First-principles data

Formula & Space group & Case & experimental value & Theory & Remark & Result \\
\hline
α-MoHg$_2$O$_4$ & C2/c, No. 15 & temperature: 300 & - & HSE06+D3 & - & κ$_L$,c (300 K, BTE, HSE06) 2.14 W m-1 K-1 \\
Nb$_4$AgRbP$_2$S$_{20}$ & P1, No. 1 & - & - & HSEsol & without LO-TO splitting & top zone-centre optical mode 632 cm⁻¹ \\
BiPd2Te2 & P63/mmc & - & - & rev-vdW-DF2 & - & atomic volume 24.1 Å^3/atom \\
Ga$_5$FeMn$_4$ & P4/mmm, No. 123 & - & - & r2SCAN+DMFT at 600 K with a fixed double counting & - & sensitivity of the electrical resistivity to a factor-of-ten decrease in the assumed scattering rate 4 %; S²σ (paramagnetic, DMFT, T = 600 K) 0.0 μW/(cm K²); electronic thermal conductivity κ$_e$ in the paramagnetic state at 600 K from DMFT 8.4 W m-1 K-1 \\
ScHf5 & P-62m & (20-21) surface & - & r2SCAN meta-GGA & - & E$_{vac}$ − E$_F$ 3.42 eV \\
RhRaP & P2$_1$3, No. 198 & (110) face & - & r2SCAN meta-GGA & - & E$_{vac}$ − E$_F$ 1.86 eV \\
monoclinic FePO$_4$ & P2$_1$/c, No. 14 & - & FePO4 (P3121): bulk modulus = 24.2 GPa (high-pressure neutron powder diffraction) & r2SCAN+U & - & bulk modulus B 59 GPa \\
alpha-Si$_3$N$_4$ & - & (0001) face & Si3N4 (phase not stated): mean surface energy = 1.8 J/m² (clean powder) & r2SCAN meta-GGA & - & E$_{surf}$ 2.76 J m⁻² \\
GeSb$_4$S$_7$ & P$\bar{3}$m1, No. 164 & gap: HSE06, wavelength: 193, period: 100, width: 30, height: 150 & - & r2SCAN+rVV10 with the gap of HSE06, with independent particles & - & n$_{film}$(193 nm) 1.09; k$_{film}$(193 nm) 1.76 \\
GaZn$_2$AgS$_4$ & I$\bar{4}$, No. 82 & temperature: 600, bands: hse06, carriers: holes, doping: 19 & - & AMSET without the carriers' screening of phonons (r2SCAN's bands fitted to HSE06's, with spin-orbit coupling) & - & AMSET-calculated hole mobility μ$_h$ at 600 K 10 cm2/V·s; hole mobility μ$_h$ at 600 K along the second-highest-mobility axis (AMSET) 11 cm2/V·s; relative contribution of polar optical phonons to hole scattering in the pure crystal at 600 K 95 %; Fröhlich scattering rate for holes in the pristine material at 600 K 182.7 per ps; hole mobility at p = 10¹⁹ cm⁻³ and 600 K (AMSET) 8 cm2/V·s; hole conductivity σ$_p$ from AMSET (10¹⁹ holes/cm³, 600 K) 12 S/cm \\
YZr4N4 & I4/m & - & - & r2SCAN meta-GGA & - & ρ$_{ph}$(300 K) along the best-conducting direction (r2SCAN, SOC-corrected where applicable) 25.29 μΩ-cm \\
monoclinic NbAlO$_4$ & C2/m, No. 12 & temperature: 300, mass of: Al, mass: 114.8 & - & Boltzmann equation in the hybrid HSE06, with Al's mass set to 114.8 & - & average lattice thermal conductivity at room temperature from the Boltzmann transport equation (HSE06, mass of one element changed) 13.73 W m-1 K-1; κ$_L$ along the highest-κ$_L$ direction with one element's mass modified (BTE, HSE06, 300 K) 16.07 W m-1 K-1; lattice thermal conductivity along the least conductive direction at room temperature (BTE, HSE06, atomic mass of one element changed) 11.73 W m-1 K-1; phonon thermal conductivity anisotropy (highest/lowest direction) at room temperature from the Boltzmann equation in HSE06, with mass substitution on one element 1.37; HSE06-BTE mean phonon thermal conductivity κ$_{ph}$ at room temperature with no isotope disorder and the mass of one element substituted 13.74 W m-1 K-1; mean frequency-normalised phonon broadening at room temperature from HSE06 Boltzmann transport with one element's atomic mass artificially changed 1.40 % \\
V$_2$SrO$_5$ & Pmmn, No. 59 & gap: HSE06, wavelength: 319, thickness: 500 & - & r2SCAN+U with independent particles and HSE06's gap, at long wavelengths & - & long-wavelength refractive index (IPA) 1.98; static birefringence Δn (IPA) 0.142 \\
SnRbH & P2$_1$/m, No. 11 & - & - & r2SCAN+rVV10 & - & enthalpy of formation -0.28 eV per atom \\
Ta$_2$SrBaO$_7$ & Immm, No. 71 & - & - & HSE06 hybrid DFT & - & lattice contribution to the thermal conductivity at room temperature, maximum over all directions (Boltzmann transport, HSE06) 5.67 W m-1 K-1 \\
InO(OH) & Pmn21 & - & - & r2SCAN meta-GGA & - & calculated Kane energy E$_P$ of the lowest direct interband transition 1.19 eV \\
NbV2O6 & P1 & - & - & r2SCAN+U & - & enthalpy of formation -2.64 eV per atom \\
GaHf$_4$Si & P4/mcc, No. 124 & - & - & linear response in PBEsol & - & λ$_e$-ph 0.36 \\
AlGaZnO$_4$ & Imma, No. 74 & (121) face & - & r2SCAN meta-GGA & may be polar & E$_{surf}$ 1.73 J m⁻² \\
CaHfIr & P4/nmm & - & - & r2SCAN meta-GGA & - & net magnetic moment μ 0.00 Bohr magnetons per atom \\
SrGeB$_2$O$_6$ & R$\bar{3}$, No. 148 & - & - & r2SCAN meta-GGA & - & shear modulus G 63 GPa; Young's modulus E 163 GPa \\
Heusler InTiCu$_2$ & - & (210) face & - & r2SCAN meta-GGA & - & E$_{surf}$ 1.67 J m⁻² \\
thorite (ThSiO$_4$) & - & - & - & Boltzmann equation in r2SCAN & - & relative coherence contribution to the lattice thermal conductivity at room temperature (BTE, r2SCAN) 1.94 %; κ$_L$ anisotropy (max/min) at room temperature from the r²SCAN phonon BTE 1.25; lattice contribution to the thermal conductivity along the least conducting axis at room temperature, calculated by solving the BTE with the r²SCAN functional 14.17 W m-1 K-1; mode-averaged phonon linewidth normalized by frequency at room temperature with the r2SCAN meta-GGA 0.9 %; orientation-averaged phonon thermal conductivity at room temperature from r²SCAN Boltzmann transport calculations 15.37 W m-1 K-1 \\
MnHoGe & Pnma, No. 62 & - & - & r2SCAN meta-GGA & - & second-largest principal plasma energy ħω_p as a fraction of the largest 0.92; flat-surface absorptance averaged over the solar spectrum 52 %; light transmittance τ$_v$ of a layer of thickness 10 nm under daylight illumination 29 %; −ε$_1$/ε$_2$ at 633 nm 0.00; optical reflectance for 633 nm light 43 %; variation of reflectance R with polarisation at 633 nm 6 points \\
HfTeSe$_4$ & P2/m, No. 10 & - & - & AMSET without the carriers' screening of phonons (r2SCAN's bands fitted to HSE06's, with spin-orbit coupling) & - & relative contribution of polar optical phonons to hole scattering in the pure crystal at room temperature 98 %; p-type power factor anisotropy at room temperature (AMSET, best-axis peak over worst-axis value at the same doping) 7.5; maximum p-type power factor along the best axis at room temperature from AMSET 16.9 μW/(cm K²); hole conductivity σ$_p$ from AMSET (10¹⁹ holes/cm³, 300 K) 132 S/cm; hole mobility at p = 10¹⁹ cm⁻³ and 300 K (AMSET) 82 cm2/V·s \\
Tl$_3$Y$_2$ & P4/m, No. 83 & (121) face & - & r2SCAN meta-GGA & - & E$_{surf}$ 0.75 J m⁻² \\
BiAlTeO6 & P-31c & - & - & HSE06 hybrid DFT & - & calculated energy band gap 3.76 eV \\
RuBi$_3$O$_7$ & C222$_1$, No. 20 & - & - & r2SCAN meta-GGA & - & atomic volume 14.2 Å^3/atom \\
InScS$_3$ & Cmc2$_1$, No. 36 & temperature: 300, mass of: In, mass: 45.0 & - & Boltzmann equation in r2SCAN+rVV10, with In's mass set to 45 & - & off-diagonal share of the phonon thermal conductivity at room temperature from r2SCAN Boltzmann transport with one atomic species assigned a different mass 2.46 %; Γ$_{4ph}$/Γ$_{total}$ of heat-carrying phonons at room temperature (r2SCAN, BTE, mass of one element changed) 11.7 %; mean free path Λ$_{50}$ at which the normalized cumulative κ$_{lat}$ reaches 0.5 (r²SCAN BTE, one element's mass modified, T = 300 K) 57.0 nm; lattice thermal conductivity along the a axis at room temperature from the Boltzmann transport equation in r2SCAN with the atomic mass of one element changed 8.60 W m-1 K-1; b-direction κ$_{ph}$ at room temperature from the Peierls–Boltzmann equation at the r²SCAN level, with one element assigned a different atomic mass 1.41 W m-1 K-1; c-axis lattice thermal conductivity at room temperature from the Boltzmann transport equation in r2SCAN with the atomic mass of one element altered 6.54 W m-1 K-1 \\
Bi$_6$In$_2$Sr$_5$ & Pbam, No. 55 & - & - & r2SCAN+rVV10 & - & frequency of the lowest Γ-point optical mode 22 cm⁻¹; maximum phonon frequency ω$_{max}$ at the Gamma point (no NAC) 150 cm⁻¹ \\
W$_2$B & I4/mcm, No. 140 & (211) face & - & r2SCAN meta-GGA & - & E$_{vac}$ − E$_F$ 4.80 eV \\
NiNdGe$_2$ & Cmcm, No. 63 & - & - & r2SCAN meta-GGA & - & shear modulus G 55 GPa; Young's modulus E 140 GPa \\